First-principles data

compound  space group  method  atomic volume [Å³/atom]  measured
rhombohedral ScLuAs<sub>2</sub>  R-3m  r²SCAN+rVV10  21.4  -
KB2PO6  Pna21  r²SCAN+rVV10  12.7  -
monoclinic Rb<sub>2</sub>IO<sub>6</sub>N  Pc  r²SCAN+rVV10  16.8  -
monoclinic Nb<sub>8</sub>Ca<sub>3</sub>Sr<sub>4</sub>O<sub>24</sub>  Pm  r2SCAN meta-GGA  12.9  -
tetragonal RhBa<sub>2</sub>O<sub>4</sub>  I4/mmm  r2SCAN meta-GGA  15.3  -
orthorhombic DySCl  Pmmn  r²SCAN+D4  26.7  -
tetragonal Y<sub>4</sub>PSe<sub>3</sub>  I4/mmm  r2SCAN meta-GGA  23.6  -
hexagonal MoVN<sub>2</sub>  P6<sub>3</sub>/mmc  r2SCAN meta-GGA  9.2  -
AgRh(CO3)2  P63/m  r2SCAN meta-GGA  11.0  -
triclinic ScAgF<sub>6</sub>  P-1  r²SCAN+rVV10  13.3  -
LiH2SeI  Pmma  r²SCAN+rVV10  20.7  -
PoSe2  R-3m  r²SCAN+rVV10  29.8  -
rhombohedral NbHf<sub>2</sub>N<sub>3</sub>  R3m  r2SCAN meta-GGA  11.3  -
2H-zinc selenide  -  DFT-LDA  21.6  volume 22.39 Å³/atom (diffraction)
cubic AlSc<sub>2</sub>Ge  Fm-3m  DFT (PBEsol)  18.7  -
tetragonal Rh<sub>2</sub>PrSi<sub>2</sub>  I4/mmm  r2SCAN meta-GGA  17.2  -
trigonal HfAlInS<sub>5</sub>  P-3m1  r²SCAN+rVV10  22.3  -
trigonal RuMg<sub>2</sub>SrH<sub>8</sub>  P-3m1  r2SCAN meta-GGA  10.2  -
orthorhombic barium fluoride  Pnma  r²SCAN+rVV10  17.5  BaF2 (Fm-3m): volume 19.86 Å³/atom (diffraction)
hexagonal barium hafnium sulfide (BaHfS<sub>3</sub>)  P6<sub>3</sub>/mmc  r2SCAN meta-GGA  25.5  -
ilmenite silver bismuthate  -  r2SCAN meta-GGA  14.7  volume 14.81 Å³/atom (diffraction)
LiGeBr3  R-3  r²SCAN+rVV10  26.1  -
LiBiOS  P4/nmm  r²SCAN+rVV10  18.0  -
hexagonal Zn<sub>3</sub>Au<sub>2</sub>Rb  P6/mmm  r2SCAN meta-GGA  21.3  -
LiCu2P2  I4/mmm  r2SCAN meta-GGA  14.1  volume 14.43 Å³/atom (diffraction)
Cs4PtH4  Pmmm  r²SCAN+rVV10  44.0  -
NaLi2Cl3  Cmc21  r2SCAN meta-GGA  22.8  -
Sr3Rh2Ge2  I4/mmm  r2SCAN meta-GGA  29.7  -
HfTiCl4  Cm  r²SCAN+D4  20.4  -
orthorhombic Ga<sub>3</sub>PdSr  Cmcm  r2SCAN meta-GGA  20.1  -
cubic Bi<sub>4</sub>Pt<sub>3</sub>La<sub>3</sub>  I-43d  r²SCAN+rVV10  26.3  -
rhombohedral calcium titanate (CaTiO<sub>3</sub>)  R3c  DFT (PBEsol)  11.2  CaTiO3 (Pnma): volume 11.17 Å³/atom (diffraction)